DFT results

With r2SCAN, we obtain for Zr3C (C2/m, no. 12) a theoretical Eg of 0.00 eV. With LDA, we obtain for Sn3Pb5O12 (P1, no. 1) a theoretical Eg of 0.82 eV. Calculations on Sn3S2Se4 (P3m1, no. 156) (+0.5% uniaxial strain along [0001]) with DD-RSH-CAM yield a theoretical Eg of 1.49 eV. Calculations on CuInGe2O6 (R3, no. 146) with HSE06 (remark: doubtful) yield a theoretical Eg of 0.42 eV. Calculations on Cs2Na2OI2 (I4/mmm, no. 139) with DD-RSH-CAM yield a theoretical Eg of 4.51 eV. Calculations on Ga4P2AsSb (P3m1, no. 156) with HSE06 yield a theoretical Eg of 0.33 eV. Calculations on TiAgF6 (P-1, no. 2) (+1.5% biaxial strain in the (001) plane) with HSE06 yield a theoretical Eg of 2.57 eV. With GLLB-SC, we obtain for Ba2ZrTiO6 (Fm-3m, no. 225) (+1.5% uniaxial strain along [111], other dimensions held) a theoretical Eg of 4.58 eV. In experiments on unstrained Ba2ZrTiO6 (alloy, Pm-3m), the band gap is 3.3 eV (diffuse reflectance). Calculations on ZrSSe (P2_1/m, no. 11) (+1.5% biaxial strain in the (100) plane) with HSE06+D3 yield a theoretical Eg of 1.46 eV. In the lab, ZrSSe (P-3m1) shows a band gap of 1.46 eV (single crystal, n-type, approximate). Calculations on Nb2Pd3Pt3 (C222, no. 21) with HSE06 yield a theoretical Eg of 0.00 eV. With M06-SX, we obtain for Mg4Bi2AsPO12 (Amm2, no. 38) (at 6 GPa) a theoretical Eg of 5.46 eV. Calculations on Be2GePbP4 (I-4, no. 82) with LAK yield a theoretical Eg of 0.56 eV. With r2SCAN, we obtain for Zr6Ga2P (P-62m, no. 189) a theoretical Eg of 0.00 eV. With HISS, we obtain for InGa3Sb2As2 (R3m) (remark: doubtful) a theoretical Eg of 0.38 eV. Calculations on In2Al2N3P (Cm, no. 8) (+1.5% uniaxial strain along [001]) with r2SCAN+D3(BJ)-ATM yield a theoretical Eg of 0.00 eV. Calculations on MgScPt (P21/m) with r2SCAN yield a theoretical Eg of 0.00 eV. With HSE06, we obtain for Mg4PdSn (I422, no. 97) (on the lattice of Mg4PdAl) a theoretical Eg of 0.00 eV. With r2SCANh, we obtain for In3Al2P3As2 (Imm2, no. 44) (-1% biaxial strain in the (001) plane) a theoretical Eg of 1.77 eV. Calculations on beta-PbO (Pbcm, no. 57) (-1% biaxial strain in the (100) plane) with GLLB-SC yield a theoretical Eg of 3.82 eV. In experiments on unstrained PbO (massicot, Pbcm), the band gap is 2.8 eV. Calculations on YSc4GaN6 (Pmmm) with LDA yield a theoretical Eg of 0.15 eV. Calculations on trigonal Li2ZrF6 with TM yield a theoretical Eg of 6.73 eV. Calculations on PbGeTeO6 (P312, no. 149) with DD-PBE0 yield a theoretical Eg of 4.15 eV. Calculations on Rh4Bi4Se3S (R3, no. 146) (+1.6% uniaxial strain along [11-20]) with evGW0@PBEsol yield a theoretical Eg of 0.59 eV. Calculations on Ba2OTe (P4/nmm, no. 129) (+3% shear strain between [001] and [100]) with CAM-B3LYP yield a theoretical Eg of 5.39 eV. In experiments on unstrained Ba2OTe (P4/nmm), the optical gap is 3.0 eV (approximate value). Calculations on In2AlAs2Bi (Cm) with PBEsol0 (remark: doubtful: the run may have ended in a false, metastable or unconverged electronic or spin state) yield a theoretical Eg of 0.19 eV. With HSE06, we obtain for Zn3V2O8 (P-1, no. 2) a theoretical Eg of 4.26 eV. In the lab, Zn3V2O8 (Cmce) shows a band gap of 2.96 eV (powder, UV-vis absorption edge with integrating sphere). With LDA, we obtain for W3Fe5 (P4/mmm) (at 1.5 GPa) a theoretical Eg of 0.00 eV. Calculations on ZrNbSn (I4/mmm) (+1% biaxial strain in the (110) plane) with LDA yield a theoretical Eg of 0.00 eV. Calculations on MgCu2O4 (I4_1/a, no. 88) with HSE06 yield a theoretical Eg of 2.12 eV. With PBE0-1/3, we obtain for Cs2InAs (Amm2, no. 38) a theoretical Eg of 1.68 eV. With LDA, we obtain for MgCdZn2S4 (Amm2, no. 38) a theoretical Eg of 1.65 eV. Calculations on Ta3NbN2 (P3m1, no. 156) with HSE06 yield a theoretical Eg of 0.00 eV.